Simulation summary

LDA run on zinc-blende tin carbide, (110) surface plane, H-terminated 7.1 Å slab finished: electron affinity χ = 2.64 eV
RPBE run on ferroelectric lithium tantalate finished: theoretical E_gap = 3.68 eV [experiment: band gap 4.7 eV]
SevenNet-l3i5 (machine-learned potential) run on Zr2CSn MAX phase, B dopant on a C site, substitution level 1/8 finished: energy of substitution = 0.80 eV
MS2 run on As1 Ga3 P2 in P3m1, No. 156, (11-20) surface plane, film thickness 7.7 Å finished: theoretical direct band gap = 1.683 eV
LDA run on orthorhombic perovskite calcium hafnium sulfide (remark: doubtful: it includes the strain energy of another functional's geometry) finished: ΔEf = -1.94 eV per atom
LDA run on Bi2 Sb4 Te9 in P1, No. 1, As dopant on a Te site (site 3 of 9), substitution level 1/18 (remark: doubtful: it includes the strain energy of another functional's geometry) finished: energy of substitution = 0.75 eV
PBE+D3(BJ) run on ordered In0.5Ga0.5Se in P-6m2, No. 187, neutral F interstitial defect, cell size N_atoms = 32 (remark: doubtful) finished: total spin moment per cell = 0.221 μ_B, max. atomic spin moment ms = 0.022 μ_B
PBE+D3 run on Al2 N1 P1 in P3m1, No. 156, (11-20) surface plane, film thickness 5.2 Å finished: electron affinity χ = 3.97 eV
LDA run on ordered Hf0.5Ti0.5N in P4/mmm, No. 123, (110) surface plane, film thickness 6.5 Å finished: vacuum work function = 2.75 eV
SevenNet-0 (machine-learned potential) run on ordered HfTa1.5Nb0.5C3 in Pm, No. 6, neutral vacancy on the Hf sublattice (site 2 of 2), 24-atom supercell, elemental reference states finished: formation energy E_f = 5.12 eV
PBE run on Pt2Ni3 intermetallic, (100) thin film, ~8 Å thick ({211} of the parent cubic lattice), outermost Pt replaced by Au finished: nearest-neighbor distance averaged over all atoms = 2.549 Å, thickness between the outermost atoms = 6.747 Å, first-neighbor distance from a substitutional site to the film's host atoms = 2.653 Å
PBE run on Cd4Zn4SeTe7 in Pm finished: ΔEf = -0.47 eV per atom
LDA run on cadmium oxide (CdO) in Fm-3m, No. 225, (001) surface plane, film thickness 18.8 Å finished: D(E) averaged from about 0.2 eV below to about 0.2 eV above EF = 0.215 states/eV per atom
PBEsol run on ordered In0.75Ga0.25P in P-43m, No. 215 finished: cell volume per atom = 24.0 Å³ per atom
WC run on ordered Sb2S1.5Te1.5 in P-1, No. 2 finished: theoretical occupied-unoccupied gap = 0.067 eV
PBEsol run on Nb1 S2 Se2 W1, 2D sheet finished: D(E) averaged from about 0.4 eV below to about 0.4 eV above EF = 0.479 states/eV per atom
PET-OMAD-S (machine-learned potential) run on Sr3Ca in P63/mmc finished: mixing energy relative to Sr and Ca in the P63/mmc structure = 7.840 meV per atom
rSCAN run on cesium hexafluoroniobate (CsNbF6) in R-3, No. 148, (11-20) surface plane, film thickness 12.0 Å (remark: doubtful: it includes the strain energy of another functional's geometry) finished: surface energy per unit area = 0.10 J/m^2
PBE run on aluminum nitride (AlN) in F-43m, No. 216, (110) surface plane, film thickness 20.1 Å finished: IP = 5.60 eV [experiment: AlN (P63mc): ionisation energy 9.5 eV (air-exposed epitaxial film, unchanged after sputter and anneal, synchrotron ARUPS)]
PBE0@PBE run on cristobalite-type boron phosphate in I-4, No. 82, neutral vacancy on the P sublattice, cell size N_atoms = 48 finished: theoretical widest band gap in the vicinity of the Fermi level = 5.120 eV, theoretical occupied-unoccupied gap = 2.262 eV, total spin moment per cell = 5 μ_B, max. atomic spin moment ms = 0.693 μ_B
PBEsol run on tin germanide SnGe2 in P3m1, No. 156, In dopant on a Ge site (next to 4 Ge), substitution level 1/16 finished: unit cell dimension a = 4.250 Å, unit-cell parameter c = 10.39 Å, avg. dopant–NN distance (4 neighbors) = 2.619 Å, ΔV/V (per-atom volumes) = 1.466 %
HSE06@PBE run on ordered Ga0.75Al0.25As0.5P0.5 in Cm, No. 8, (010) surface plane, film thickness 3.9 Å finished: theoretical direct band gap = 2.716 eV
EAM (force field) run on ordered AlW0.5Mo1.5 in P2/m, No. 10 finished: cell volume per atom = 16.4 Å³ per atom
revPBE run on RuIr intermetallic in R-3m, No. 166, (11-20) surface plane, film thickness 6.8 Å finished: D(E) averaged from about 0.2 eV below to about 0.2 eV above EF = 1.408 states/eV per atom
PBE run on stishovite (SiO2) in P42/mnm, (100) surface, 8.4 Å film (remark: doubtful: it includes the strain energy of another functional's geometry) finished: surface energy per unit area = 0.97 J/m^2 [experiment: SiO2 (phase not stated): mean surface energy 0.307 J/m² (silica)]
PBE+D3(BJ) run on 1T-TaS2 in P-3m1, sheet, 2 layers finished: D(E) averaged from about 0.2 eV below to about 0.2 eV above EF = 0.488 states/eV per atom
LDA run on S2 Sn1 Te2 Ti1 in P3m1, No. 156, neutral vacancy on the Ti sublattice, cell size N_atoms = 24 finished: D(E) averaged from about 0.4 eV below to about 0.4 eV above EF = 0.426 states/eV per atom
PBE+D2 run on indium arsenide (InAs), (110) thin film, ~13 Å thick finished: electron affinity χ = 4.37 eV
PBEsol run on barium hydride (BaH2) in Pnma, No. 62, (010) surface plane, film thickness 4.1 Å finished: theoretical E_gap = 2.58 eV
PBEsol run on GaAl3O6 in R3 finished: theoretical widest band gap in the vicinity of the Fermi level = 4.772 eV, theoretical occupied-unoccupied gap = 4.772 eV [experiment: GaAl3O6 (alloy, R-3c): band gap 7.88 eV (film, XPS energy-loss onset)]
PBE run on Mn3Pd2Au intermetallic in Cmmm, No. 65, (010) surface plane, film thickness 18.1 Å (remark: doubtful: it includes the strain energy of another functional's geometry) finished: surface energy per unit area = 1.55 J/m^2
rVV10 run on Ge1 O4 Sn2 Zn1 in Pm, No. 6 finished: cell volume per atom = 17.5 Å³ per atom